Computed values

Q: What does an estimate of Ce³⁺'s light (PBEsol ΔSCF and a learned potential's force constants, scaled to measurement) give for tetragonal Li16BaLa7Al7SiO32 in I-4, No. 82?
A: The estimated photon energy of 5d → 4f emission from trivalent cerium is 3.05 eV.